Computed values

Q: What does r2SCAN meta-GGA give for Rh<sub>4</sub>Zn<sub>3</sub>Sb (space group I4/mmm, tetragonal)?
A: The lattice constant a is 4.324 Å, the unit-cell parameter c is 12.08 Å, the mass per unit volume is 10.73 g/cm3 and the mean nearest-neighbour distance is 2.605 Å.

Task: estimate the r2SCAN meta-GGA result for Fe<sub>5</sub>GaIn<sub>2</sub> (space group P4/mmm, tetragonal) (P = 10 GPa).
Answer: lattice constant a 6.199 Å, unit-cell parameter c 5.620 Å, mass per unit volume 8.898 g/cm3, mean nearest-neighbour distance 2.549 Å, minimum first-shell distance around Fe 2.492 Å and distance from iron to the furthest atom in its first coordination sphere 3.099 Å

Task: estimate the r2SCAN meta-GGA result for Cd<sub>2</sub>Hg<sub>4</sub>S<sub>3</sub>Se<sub>3</sub> (space group P3m1, trigonal) (+1.2% equibiaxial strain in (0001)).
Answer: lattice constant a 4.329 Å, unit-cell parameter c 20.71 Å, mass per unit volume 6.720 g/cm3, mean nearest-neighbour distance 2.598 Å, minimum first-shell distance around Hg 2.578 Å and distance from mercury to the furthest atom in its first coordination sphere 2.691 Å

Task: estimate the HSE06+D3 result for Ga<sub>5</sub>Al<sub>3</sub>Se<sub>7</sub>S (space group P3m1, trigonal) (P = 0.5 GPa).
Answer: lattice constant a 3.718 Å, unit-cell parameter c 32.33 Å, mass per unit volume 4.353 g/cm3, mean nearest-neighbour distance 2.431 Å, minimum first-shell distance around Se 2.430 Å and distance from selenium to the furthest atom in its first coordination sphere 2.448 Å

Q: What does r2SCAN+D3(BJ) give for CSe2 (space group P42/mnm) (at 1.5 GPa) (remark: doubtful)?
A: The lattice constant a is 5.203 Å, the unit-cell parameter c is 5.776 Å and the volume strain ε<sub>V</sub> is -15.91 %.

Q: What does DFT (PBEsol) give for In<sub>3</sub>Ga<sub>3</sub>PSb<sub>5</sub> (space group Pmm2, orthorhombic)?
A: The lattice constant a is 5.515 Å, the cell length b is 5.565 Å, the unit-cell parameter c is 9.277 Å, the mass per unit volume is 6.960 g/cm3 and the mean nearest-neighbour distance is 2.846 Å.

Q: What does r2SCAN meta-GGA give for GaAl5P4As2 (space group Cm) (+2% biaxial strain in the (001) plane)?
A: The lattice constant a is 14.81 Å, the cell length b is 3.986 Å, the unit-cell parameter c is 9.196 Å, the mass per unit volume is 3.045 g/cm3, the mean nearest-neighbour distance is 2.396 Å and the minimum first-shell distance around P is 2.368 Å.

Q: What does r2SCAN meta-GGA give for V<sub>4</sub>Pd<sub>5</sub>Pt<sub>3</sub> (space group C2, monoclinic) (+1.5% equibiaxial strain in (001))?
A: The lattice constant a is 9.150 Å, the cell length b is 8.453 Å, the unit-cell parameter c is 4.594 Å, the mass per unit volume is 12.65 g/cm3, the mean nearest-neighbour distance is 2.656 Å and the minimum first-shell distance around V is 2.641 Å.

Task: estimate the r2SCAN meta-GGA result for YSc<sub>2</sub>Pd<sub>3</sub> (space group P4/mmm, tetragonal) (P = 10 GPa).
Answer: lattice constant a 3.258 Å, unit-cell parameter c 9.990 Å, mass per unit volume 7.802 g/cm3, mean nearest-neighbour distance 2.801 Å, minimum first-shell distance around Sc 2.756 Å and distance from scandium to the furthest atom in its first coordination sphere 2.805 Å

Task: estimate the r2SCAN meta-GGA result for SnGe5SeTe5 (space group Cm) (-3% uniaxial strain along [001]).
Answer: lattice constant a 23.50 Å, cell length b 4.227 Å, unit-cell parameter c 7.051 Å, mass per unit volume 5.912 g/cm3, mean nearest-neighbour distance 2.751 Å and minimum first-shell distance around Sn 2.815 Å

Q: What does HSE06+D3 give for C<sub>13</sub>H<sub>6</sub>Cl<sub>2</sub>N<sub>3</sub>O<sub>2</sub> (space group P2<sub>1</sub>/c, monoclinic) (-1.5% equibiaxial strain in (001))?
A: The lattice constant a is 6.969 Å, the cell length b is 15.60 Å, the unit-cell parameter c is 12.64 Å, the mass per unit volume is 1.643 g/cm3, the mean nearest-neighbour distance is 1.206 Å and the minimum first-shell distance around N is 1.041 Å.
Measurements on C13H6Cl2N3O2 (P21/c) find a = 7.134 Å (single crystal, 293 K, single-crystal X-ray diffraction, on the paper's own axes).

Q: What does r2SCAN meta-GGA give for V<sub>3</sub>PbC (space group Cmcm, orthorhombic) (P = 4 GPa)?
A: The lattice constant a is 3.106 Å, the cell length b is 11.40 Å, the unit-cell parameter c is 7.867 Å, the mass per unit volume is 8.873 g/cm3, the mean nearest-neighbour distance is 2.165 Å and the minimum first-shell distance around C is 1.990 Å.

Task: estimate the HSE06+D3 result for SnPt<sub>4</sub>S<sub>3</sub>Se<sub>7</sub> (space group P3m1, trigonal) (-0.75% equibiaxial strain in (0001)).
Answer: lattice constant a 3.646 Å, unit-cell parameter c 27.45 Å, mass per unit volume 8.132 g/cm3, mean nearest-neighbour distance 2.486 Å, minimum first-shell distance around Sn 2.651 Å and distance from tin to the furthest atom in its first coordination sphere 2.660 Å

Q: What does r2SCAN+rVV10 give for cubic germanium(II) telluride (P = 2 GPa)?
A: The lattice constant a is 5.873 Å, the mass per unit volume is 6.565 g/cm3 and the mean nearest-neighbour distance is 2.937 Å.
Experimentally, GeTe (β, cubic, Fm-3m) at ambient pressure has a density of 6.19 g/cm³. Experimentally, GeTe (β, rock-salt, Fm-3m) at ambient pressure has a = 6.01 Å (high-temperature phase, stable above 630-700 K).

Task: estimate the r2SCAN meta-GGA result for silver(I) dicyanamide (space group Pnma, orthorhombic).
Answer: lattice constant a 16.08 Å, cell length b 3.501 Å, unit-cell parameter c 6.207 Å, mass per unit volume 3.306 g/cm3 and mean nearest-neighbour distance 1.339 Å
As measured, it has a = 16.133, b = 3.612, c = 5.983 Å (diffraction, on the paper's own axes).

Q: What does r2SCAN meta-GGA give for Ta<sub>4</sub>Pt<sub>5</sub>Pd (space group P4/mmm, tetragonal)?
A: The lattice constant a is 2.809 Å, the unit-cell parameter c is 20.23 Å, the mass per unit volume is 18.78 g/cm3, the mean nearest-neighbour distance is 2.793 Å, the minimum first-shell distance around Pd is 2.809 Å and the distance from palladium to the furthest atom in its first coordination sphere is 2.854 Å.

Task: estimate the r2SCAN meta-GGA result for Sc<sub>2</sub>IrCoGa<sub>4</sub> (space group Amm2, orthorhombic).
Answer: lattice constant a 6.591 Å, cell length b 4.086 Å, unit-cell parameter c 9.546 Å, mass per unit volume 8.008 g/cm3, mean nearest-neighbour distance 2.518 Å and minimum first-shell distance around Ir 2.533 Å

Task: estimate the r2SCAN meta-GGA result for Ba2ScBiN6 (space group P4/mmm) (+1.6% uniaxial strain along [110]).
Answer: lattice constant a 4.348 Å, unit-cell parameter c 8.564 Å, mass per unit volume 6.285 g/cm3, mean nearest-neighbour distance 2.326 Å, minimum first-shell distance around Sc 2.124 Å and distance from scandium to the furthest atom in its first coordination sphere 2.174 Å

Task: estimate the r2SCAN+D3(BJ) result for C<sub>18</sub>H<sub>4</sub>Cl<sub>4</sub>As<sub>4</sub>S<sub>4</sub> (space group P-1, triclinic) ([001] axis strained uniaxially by +3%).
Answer: lattice constant a 7.152 Å, cell length b 8.268 Å, unit-cell parameter c 10.20 Å, mass per unit volume 2.404 g/cm3, mean nearest-neighbour distance 1.457 Å and minimum first-shell distance around C 1.082 Å

Task: estimate the r2SCAN+D3(BJ) result for Sc<sub>3</sub>TeS<sub>2</sub> (space group P-3m1, trigonal) (P = 2 GPa).
Answer: lattice constant a 3.722 Å, unit-cell parameter c 21.59 Å, mass per unit volume 4.187 g/cm3, mean nearest-neighbour distance 2.653 Å, minimum first-shell distance around Te 2.854 Å and distance from tellurium to the furthest atom in its first coordination sphere 2.917 Å

Q: What does HSE06+D3 give for C<sub>3</sub>H<sub>4</sub>I<sub>2</sub>O<sub>2</sub> (space group P2<sub>1</sub>/c, monoclinic)?
A: The lattice constant a is 12.78 Å, the cell length b is 6.647 Å, the unit-cell parameter c is 8.968 Å, the mass per unit volume is 2.901 g/cm3, the mean nearest-neighbour distance is 1.291 Å and the β (conventional cell) is 101.6 degrees.

Q: What does DFT (PBEsol) give for Ce2ZrO6 (space group P-3m1)?
A: The lattice constant a is 3.758 Å, the unit-cell parameter c is 9.085 Å, the mass per unit volume is 6.988 g/cm3 and the mean nearest-neighbour distance is 2.243 Å.

Q: What does DFT (PBEsol) give for SrCaAl2O5 (space group Cm)?
A: The lattice constant a is 7.612 Å, the cell length b is 14.68 Å, the unit-cell parameter c is 5.320 Å, the mass per unit volume is 4.070 g/cm3, the mean nearest-neighbour distance is 1.946 Å and the β (conventional cell) is 134.1 degrees.

Q: What does DFT (PBEsol) give for MnPd (space group P4/mmm, tetragonal) (P = 6 GPa) (remark: not the ground state)?
A: The lattice constant a is 2.861 Å, the mass per unit volume is 9.624 g/cm3, the mean nearest-neighbour distance is 2.643 Å, the minimum first-shell distance around Mn is 2.643 Å and the volume strain ε<sub>V</sub> is -3.448 %.
Experimentally, MnPd (P4/mmm) at ambient pressure has a = 2.877, c = 3.585 Å (diffraction).